Q: What does PBEsol give for orthorhombic VTiTa2Si4 (Pmm2) (remark: without LO-TO splitting)?
A: The top zone-centre optical mode is 421 cm⁻¹.

Task: estimate the HSE06 result for tetragonal CdK2GeSe4 (I-42m).
Answer: calculated bandgap 2.7 eV

Task: estimate the LDA result for trigonal Ag2SrS2 (P-3m1).
Answer: lowest zone-center optical phonon frequency (negative if imaginary) 74.52 cm⁻¹

Q: What does optB88-vdW give for tetragonal ZnMgGeS4 (I-4) (uniaxial ε_[110] = +2.4%, ε⊥ = 0)?
A: The strain energy is 2.676 meV per atom and the tension-positive uniaxial stress is 1.835 GPa.

Q: What does r2SCAN give for Li3IrO4 (Cmmm) (remark: not the ground state)?
A: The cell parameter a is 5.915 angstrom, the unit-cell parameter b is 7.938 angstrom, the c-axis lattice parameter is 3.063 angstrom, the ρ is 6.398 g/cc and the average nearest-neighbor distance is 1.966 angstrom.

Task: estimate the r2SCAN result for rhombohedral B12SiC (R3m).
Answer: calculated bandgap 0.0 eV

When unstrained Na3InP2 (P21/c) is measured, the band gap is 1.37 eV (powder, UV-Vis reflectance).
Task: estimate the LDA result for Na3InP2 (Ibam) (-3% biaxial strain in the (001) plane, other dimensions held).
Answer: calculated minimum vertical band gap 0.801 eV

Q: What does r2SCAN give for rhombohedral ZnHg2Mg2S5 (R3m)?
A: The hole effective mass mh* harmonically averaged over directions is 0.393 m_0.

Q: What does r2SCAN give for orthorhombic SnPbMg2S4 (Pmm2)?
A: The electron effective mass m* is 0.29 m_0.

In experiments on unstrained IrV3 (Pm-3n), the volume is 13.70 Å³/atom (diffraction).
Task: estimate the HSE06 result for A15 IrV3 (Pm-3n) (+3% axial strain in the [001] direction).
Answer: cell volume per atom 13 Å3/atom

Task: estimate the PBE0 result for trigonal W2InCsO8 (P-3m1).
Answer: calculated bandgap 7.1 eV

Q: What does optB88-vdW give for monoclinic CdIrSr2 (Cm) (ε_biax = +2.25% in the (001) plane)?
A: The DOS near EF (about ±0.2 eV) is 0.702 states/eV per atom, the avg. Fermi velocity vF is 3.690 10⁵ m/s, the strain energy is 9.583 meV per atom and the average in-plane stress (σxx + σyy)/2 (tensile > 0) is 1.821 GPa.

Task: estimate the PBEsol result for hexagonal PdCsH3 (P6_3/mmc).
Answer: bulk modulus K 25 GPa

Task: estimate the DD-r²SCANH result for tetragonal GaInLi2Se4 (I-4) (+2% axial strain in the [001] direction).
Answer: calculated bandgap 3.4 eV

Q: What does PBEsol give for monoclinic TiZrCa2O6 (C2/m)?
A: The Hill-averaged shear modulus GH is 92.11 GPa, the Hill Young's modulus EH is 235.1 GPa, the Poisson's ratio (Voigt–Reuss–Hill average) is 0.276, the longitudinal wave velocity of the polycrystalline aggregate is 8.257 km s⁻¹ and the polycrystalline transverse sound velocity is 4.592 km s⁻¹.

Task: estimate the HSE06 result for trigonal Ta2TiSiC4 (P3m1) (remark: doubtful; without LO-TO splitting).
Answer: top zone-centre optical mode 738 cm⁻¹

Task: estimate the r2SCAN result for tetragonal PbMgSSe (P4/mmm) (keeping the MgCdSSe lattice) (remark: without LO-TO splitting).
Answer: top zone-centre optical mode 252 cm⁻¹

Task: estimate the LAK result for anti-CdI2-type Ti2O (P-3m1).
Answer: DOS near EF (about ±0.2 eV) 0.320 states/eV per atom and avg. Fermi velocity vF 4.207 10⁵ m/s

Task: estimate the r2SCAN result for orthorhombic AlIn3As2Sb2 (Cmm2) (remark: doubtful: the gap is so narrow that the bands may be inverted).
Answer: hole effective mass mh* harmonically averaged over directions 0.082 m_0

Q: What does LDA give for tetragonal Co2La2GeSi (P4mm) (remark: doubtful: it includes the strain energy of another functional's geometry)?
A: The E_f is -0.7 eV per atom.

Q: What does HSE06 give for orthorhombic Zn2La3Si (Cmmm)?
A: The cell volume per atom is 26 Å3/atom.

Task: estimate the PET-OMat-S (machine-learned potential) result for trigonal TiHf3C2Si2 (P3m1).
Answer: second-order elastic constant C44 119.6 GPa, Poisson's ratio (Voigt–Reuss–Hill average) 0.247, longitudinal wave velocity of the polycrystalline aggregate 5.592 km s⁻¹, polycrystalline transverse sound velocity 3.239 km s⁻¹ and Debye temperature (elastic) 433.9 K

Q: What does r2SCAN give for rhombohedral CdMgSeTe (R3m)?
A: The electron effective mass m* is 0.16 m_0.

Measurements on GaTe (P63/mmc) find a smallest direct gap of 1.45 eV (film, optical transmission).
Q: What does LDA give for h-gallium telluride (+1.2% axial strain in the [1-100] direction) (remark: doubtful: the gap is so narrow that the bands may be crossed or inverted)?
A: The calculated minimum vertical band gap is 0.414 eV.